intermetallic Mg$_{4}$Ni$_{3}$ in C2/m, (001) plane strained biaxially by -4.5%, remaining dimensions unchanged | DFT (PBEsol) | average DOS within approximately ±0.2 eV of the Fermi level: 0.572 states/eV per atom | strain-induced change in total energy: 35.10 meV atom⁻¹ | average in-plane normal stress (+ tensile, − compressive): -8.579 GPa
intermetallic Ag$_{3}$In in P$\bar{6}$m2 | DFT (PBEsol) | average DOS within approximately ±0.2 eV of the Fermi level: 0.242 states/eV per atom | mean Fermi speed: 11.44 10⁵ m/s | Voigt–Reuss–Hill shear modulus: 27.85 GPa | Young's modulus (Voigt–Reuss–Hill average): 76.23 GPa | elastic constant C$_{11}$: 124.6 GPa | elastic constant C$_{12}$: 85.04 GPa [expt.: Ag3In (alloy, P63/mmc): Young's modulus = 82.3 GPa (303 K, nanoindentation)]
Pb$_{2}$SiGe$_{3}$ in Cm, uniaxial strain ∥ [001]: +1.2% | DFT (LDA) | average DOS within approximately ±0.2 eV of the Fermi level: 0.066 states/eV per atom | strain-induced change in total energy: 0.832 meV atom⁻¹ | uniaxial normal stress (compression negative): 0.824 GPa
GeSi3C6 in R3m, at 8 GPa | DFT (LDA) | average DOS within approximately ±0.2 eV of the Fermi level: 0.226 states/eV per atom
AuSn in R-3m | DFT (PBEsol) | average DOS within approximately ±0.2 eV of the Fermi level: 0.413 states/eV per atom | mean Fermi speed: 13.51 10⁵ m/s | Voigt–Reuss–Hill shear modulus: 15.72 GPa | Young's modulus (Voigt–Reuss–Hill average): 43.91 GPa | energy difference ΔE with respect to the P63/mmc phase: 60.58 meV atom⁻¹ [expt.: AuSn (P63/mmc): Young's modulus = 87 GPa (nanoindentation)]
TiZrN2 in P-6m2 | DFT (PBEsol) | average DOS within approximately ±0.2 eV of the Fermi level: 0.657 states/eV per atom | mean Fermi speed: 2.750 10⁵ m/s | spin polarization around the Fermi energy: 18.02 % | largest local magnetic moment (spin contribution): 0.247 μB
InGaNAs in P3m1 | rSCAN | average DOS within approximately ±0.2 eV of the Fermi level: 0.079 states/eV per atom
Ti3MoCN3 in Amm2, -3% biaxial strain in the (001) plane | DFT (r2SCAN) | average DOS within approximately ±0.2 eV of the Fermi level: 0.279 states/eV per atom
γ-MoC in P-6m2, +1.5% shear strain between [1-100] and [11-20] | DFT (LDA) | average DOS within approximately ±0.2 eV of the Fermi level: 0.214 states/eV per atom | mean Fermi speed: 5.589 10⁵ m/s
CoPdGe$_{2}$ (cobalt palladium germanide) in Pmn2$_{1}$, uniaxial strain ∥ [100]: +3% | DFT (PBE) | average DOS within approximately ±0.2 eV of the Fermi level: 0.335 states/eV per atom
Ag$_{3}$Sb (silver antimonide) in Pmm2 | DFT (r2SCAN) | average DOS within approximately ±0.2 eV of the Fermi level: 0.275 states/eV per atom | mean Fermi speed: 9.614 10⁵ m/s
TiNbV$_{2}$N$_{4}$ (titanium niobium vanadium nitride) in P3m1, (0001) plane strained biaxially by -4.5%, remaining dimensions unchanged | DFT (r2SCAN) | average DOS within approximately ±0.2 eV of the Fermi level: 0.417 states/eV per atom